A-type lanthanum sesquioxide, -1% strain applied along the [11-20] axis by PET-MAD-S 1.6 (machine-learned potential) -> directionally averaged lattice thermal conductivity κL at 300 K 3.044 W m-1 K-1, phonon thermal conductivity κph in the plane normal to c at 300 K 3.227 W m-1 K-1, κL along the c axis at 300 K 2.679 W m-1 K-1, isotopically pure lattice thermal conductivity κ_pure at 300 K, averaged over x, y and z 3.045 W m-1 K-1
perovskite KMgF3 (Pm-3m) by PET-OMat-S (machine-learned potential) -> directionally averaged lattice thermal conductivity κL at 300 K 5.954 W m-1 K-1, isotopically pure lattice thermal conductivity κ_pure at 300 K, averaged over x, y and z 6.004 W m-1 K-1; vs experiment: thermal conductivity 10 W/(m K) (295 K)
zinc blende ZnTe by PET-OMat-S (machine-learned potential) -> directionally averaged lattice thermal conductivity κL at 300 K 13.75 W m-1 K-1, isotopically pure lattice thermal conductivity κ_pure at 300 K, averaged over x, y and z 14.16 W m-1 K-1; vs experiment: thermal conductivity 0.18 W/(cm K) (cubic, 300 K)
antifluorite Na2Se (Fm-3m), -0.5% biaxial strain in the (111) plane by PET-OMAD-S (machine-learned potential) -> directionally averaged lattice thermal conductivity κL at 300 K 3.569 W m-1 K-1, phonon thermal conductivity κph in the plane normal to c at 300 K 3.577 W m-1 K-1, κL along the c axis at 300 K 3.553 W m-1 K-1, isotopically pure lattice thermal conductivity κ_pure at 300 K, averaged over x, y and z 3.601 W m-1 K-1
c-boron nitride by PET-OMat-S (machine-learned potential) -> directionally averaged lattice thermal conductivity κL at 300 K 758.7 W m-1 K-1, isotopically pure lattice thermal conductivity κ_pure at 300 K, averaged over x, y and z 1579 W m-1 K-1; vs experiment: thermal conductivity 6 W/(cm K) (cubic, polycrystal)
rock-salt BaSe (Fm-3m), at 8 GPa by PBEsol -> directionally averaged lattice thermal conductivity κL at 300 K 15.83 W m-1 K-1, isotopically pure lattice thermal conductivity κ_pure at 300 K, averaged over x, y and z 16.23 W m-1 K-1
Al2BP3 (I-4m2) by PET-OMat-S (machine-learned potential) -> directionally averaged lattice thermal conductivity κL at 300 K 44.46 W m-1 K-1, phonon thermal conductivity κph in the plane normal to c at 300 K 48.12 W m-1 K-1, κL along the c axis at 300 K 37.14 W m-1 K-1, isotopically pure lattice thermal conductivity κ_pure at 300 K, averaged over x, y and z 44.81 W m-1 K-1
ordered Mg0.5Zn0.5Te (P-4m2) by PET-OMAD-S (machine-learned potential) -> directionally averaged lattice thermal conductivity κL at 300 K 10.65 W m-1 K-1, phonon thermal conductivity κph in the plane normal to c at 300 K 11.42 W m-1 K-1, κL along the c axis at 300 K 9.118 W m-1 K-1, isotopically pure lattice thermal conductivity κ_pure at 300 K, averaged over x, y and z 11.01 W m-1 K-1
GaAlP2 (R3m) by PET-MAD-S 1.6 (machine-learned potential) -> directionally averaged lattice thermal conductivity κL at 300 K 52.23 W m-1 K-1, phonon thermal conductivity κph in the plane normal to c at 300 K 56.86 W m-1 K-1, κL along the c axis at 300 K 42.97 W m-1 K-1, isotopically pure lattice thermal conductivity κ_pure at 300 K, averaged over x, y and z 53.49 W m-1 K-1
zinc blende ZnS by PET-OMat-S (machine-learned potential) -> directionally averaged lattice thermal conductivity κL at 300 K 34.24 W m-1 K-1, isotopically pure lattice thermal conductivity κ_pure at 300 K, averaged over x, y and z 37.80 W m-1 K-1; vs experiment: thermal conductivity 27 W/(m K) (300 K)
cubic potassium metatantalate, pressure: 10 GPa by PBEsol (remark: doubtful) -> directionally averaged lattice thermal conductivity κL at 300 K 19.30 W m-1 K-1, isotopically pure lattice thermal conductivity κ_pure at 300 K, averaged over x, y and z 19.41 W m-1 K-1; vs experiment: KTaO3 (Pm-3m) at ambient pressure: thermal conductivity 13.4 W/(m K) (300 K, 3-omega)
silver aluminium oxide (AgAlO2) (P6_3/mmc), pressure: 2 GPa by PET-OMat-S (machine-learned potential) -> directionally averaged lattice thermal conductivity κL at 300 K 38.27 W m-1 K-1, phonon thermal conductivity κph in the plane normal to c at 300 K 40.55 W m-1 K-1, κL along the c axis at 300 K 33.70 W m-1 K-1, isotopically pure lattice thermal conductivity κ_pure at 300 K, averaged over x, y and z 38.80 W m-1 K-1
rocksaline MoMgN2 by PET-MAD-S 1.6 (machine-learned potential) -> directionally averaged lattice thermal conductivity κL at 300 K 49.53 W m-1 K-1, phonon thermal conductivity κph in the plane normal to c at 300 K 60.85 W m-1 K-1, κL along the c axis at 300 K 26.89 W m-1 K-1, isotopically pure lattice thermal conductivity κ_pure at 300 K, averaged over x, y and z 61.51 W m-1 K-1
cadmium metaarsenate (CdAs2O6) (P-31m), +2.25% strain applied along the [0001] axis by PET-OMAD-S (machine-learned potential) -> directionally averaged lattice thermal conductivity κL at 300 K 8.244 W m-1 K-1, phonon thermal conductivity κph in the plane normal to c at 300 K 10.31 W m-1 K-1, κL along the c axis at 300 K 4.113 W m-1 K-1, isotopically pure lattice thermal conductivity κ_pure at 300 K, averaged over x, y and z 8.334 W m-1 K-1
cubic diamond (carbon), +2% isotropic strain within the (001) plane by PET-MAD-S 1.6 (machine-learned potential) -> directionally averaged lattice thermal conductivity κL at 300 K 1915 W m-1 K-1, phonon thermal conductivity κph in the plane normal to c at 300 K 1937 W m-1 K-1, κL along the c axis at 300 K 1872 W m-1 K-1, isotopically pure lattice thermal conductivity κ_pure at 300 K, averaged over x, y and z 2681 W m-1 K-1; vs experiment: unstrained C (diamond, Fd-3m): thermal conductivity 2100 W/(m K) (typical value), thermal conductivity 2000 W/(m K) (293 K), thermal conductivity 2000 W/(m K)
zinc-blende CdTe (F-43m) by PET-OMat-S (machine-learned potential) -> directionally averaged lattice thermal conductivity κL at 300 K 5.824 W m-1 K-1, isotopically pure lattice thermal conductivity κ_pure at 300 K, averaged over x, y and z 5.929 W m-1 K-1; vs experiment: thermal conductivity 0.06 W/(cm K) (298 K, approximate value)
magnesite (magnesium carbonate), -0.5% isotropic strain within the (0001) plane by PET-MAD-S 1.6+D3(BJ) (machine-learned potential) -> directionally averaged lattice thermal conductivity κL at 300 K 18.78 W m-1 K-1, phonon thermal conductivity κph in the plane normal to c at 300 K 18.57 W m-1 K-1, κL along the c axis at 300 K 19.21 W m-1 K-1, isotopically pure lattice thermal conductivity κ_pure at 300 K, averaged over x, y and z 19.22 W m-1 K-1; vs experiment: MgCO3 (R-3c): thermal conductivity 7.95 W/(m K) (polycrystal, 99% dense, 308 K, measured on a machined disk); unstrained MgCO3 (magnesite, R-3c): thermal conductivity 5.83 W/(m K) (polycrystal, 298 K, average over crystal orientations), thermal conductivity 5.83 W/(m K) (polycrystal, 298 K)
greenockite (cadmium monosulfide), +1% isotropic strain within the (0001) plane by PET-OMat-S (machine-learned potential) -> directionally averaged lattice thermal conductivity κL at 300 K 15.06 W m-1 K-1, phonon thermal conductivity κph in the plane normal to c at 300 K 14.80 W m-1 K-1, κL along the c axis at 300 K 15.59 W m-1 K-1, isotopically pure lattice thermal conductivity κ_pure at 300 K, averaged over x, y and z 15.72 W m-1 K-1; vs experiment: unstrained CdS (P63mc): thermal conductivity 0.16 W/(cm K) (283 K); unstrained CdS (greenockite, P63mc): thermal conductivity 14 W/(m K) (in the basal plane), thermal conductivity 16 W/(m K) (along c)
spinel zinc indate (Fd-3m) by PET-OMat-S (machine-learned potential) -> directionally averaged lattice thermal conductivity κL at 300 K 13.65 W m-1 K-1, isotopically pure lattice thermal conductivity κ_pure at 300 K, averaged over x, y and z 13.82 W m-1 K-1
KLaS2 (R-3m), at 3 GPa by PET-OMat-S (machine-learned potential) -> directionally averaged lattice thermal conductivity κL at 300 K 5.096 W m-1 K-1, phonon thermal conductivity κph in the plane normal to c at 300 K 5.976 W m-1 K-1, κL along the c axis at 300 K 3.335 W m-1 K-1, isotopically pure lattice thermal conductivity κ_pure at 300 K, averaged over x, y and z 5.127 W m-1 K-1
wurtzite germanium carbide (P6_3mc), +2% isotropic strain within the (0001) plane by PET-OMAD-S+D3(BJ) (machine-learned potential) -> directionally averaged lattice thermal conductivity κL at 300 K 208.4 W m-1 K-1, phonon thermal conductivity κph in the plane normal to c at 300 K 210.2 W m-1 K-1, κL along the c axis at 300 K 204.9 W m-1 K-1, isotopically pure lattice thermal conductivity κ_pure at 300 K, averaged over x, y and z 741.2 W m-1 K-1
ordered AlAs0.5Sb0.5 (P-4m2), -2.4% strain applied along the [001] axis by PET-OMat-S (machine-learned potential) -> directionally averaged lattice thermal conductivity κL at 300 K 37.45 W m-1 K-1, phonon thermal conductivity κph in the plane normal to c at 300 K 39.70 W m-1 K-1, κL along the c axis at 300 K 32.95 W m-1 K-1, isotopically pure lattice thermal conductivity κ_pure at 300 K, averaged over x, y and z 38.05 W m-1 K-1
In2GaP3 (I-4m2) by PET-MAD-S 1.6 (machine-learned potential) -> directionally averaged lattice thermal conductivity κL at 300 K 41.26 W m-1 K-1, phonon thermal conductivity κph in the plane normal to c at 300 K 44.38 W m-1 K-1, isotopically pure lattice thermal conductivity κ_pure at 300 K, averaged over x, y and z 42.12 W m-1 K-1
half-Heusler NiScSb, pressure: 10 GPa by PET-OMat-S (machine-learned potential) -> directionally averaged lattice thermal conductivity κL at 300 K 21.09 W m-1 K-1, isotopically pure lattice thermal conductivity κ_pure at 300 K, averaged over x, y and z 21.97 W m-1 K-1; vs experiment: NiScSb (F-43m) at ambient pressure: thermal conductivity 8.1 W/(m K) (295 K, measured total)